Calculated properties

PBEsol gives Ti2HfMoC4 [No. 12] a volume per atom of 10.5 Å³/atom.

PBEsol predicts that Pt3SSe3Te2 [No. 8] ((001) in-plane biaxial strain of +2%) has a volume per atom of 21.3 Å³/atom.

PET-OMAD-S (machine-learned potential) gives alpha-lithium nitride ((0001) in-plane biaxial strain of +1%) a volume per atom of 11.0 Å³/atom. In experiments on unstrained Li3N (P6/mmm), the volume is 11.36 Å³/atom (diffraction).

TPSS predicts that HfTaNbN3 [No. 156] has a volume per atom of 11.1 Å³/atom.

PBEsol gives Mg4Zn3O7 [R3m] (-1.5% biaxial strain in the (11-20) plane) a volume per atom of 9.3 Å³/atom.

PBEsol predicts that BeNi2Si [No. 123] has a volume per atom of 9.8 Å³/atom.

r2SCAN predicts that La2Ir5PtCd [No. 8] has a volume per atom of 19.5 Å³/atom.

SG4 predicts that CuAg6Sb2 [P-62m] has a volume per atom of 18.8 Å³/atom.